Calculated properties

| crystal | space group | observed | functional | remark | result |
|---|---|---|---|---|---|
| cubic cadmium(II) fluoride | - | volume = 13.03 Å³/atom (diffraction) | BEEF-vdW | - | volume 14.0 Å³/atom |
| Ba2BiFeS5 | Pnma, No. 62 | - | DFT (LDA) | in its own antiferromagnetic order | magnetic moment 0.00 μB/atom |